## Pt₄Ag₃ (I4/mmm)
SevenNet-l3i5 (machine-learned potential) results
elastic stiffness constant C44: 42.93 GPa
ν_VRH: 0.399
aggregate compressional wave velocity V_P: 3.820 km/s
transverse wave speed c_T in a polycrystalline solid: 1.565 km/s
Θ_D (elastic): 207.1 K

## P (Pa-3), at 3 GPa
HSE06+D3(BJ) results
volume: 13.1 Å³/atom
measured: P (Cmce) at ambient pressure: volume 19.03 Å³/atom (293 K, diffraction)

## HfTiAl (P6₃/mmc)
MACE-MPA-0 (machine-learned potential) results
bulk modulus K: 133 GPa

## Ga₂TeSe (P-3m1), under an applied pressure of 4 GPa
HSE12s results
calculated bandgap energy: 0.92 eV
measured: GaTe0.5Se0.5 (alloy, monoclinic, C2/m): band gap 1.8 eV (nanostructure, photoluminescence)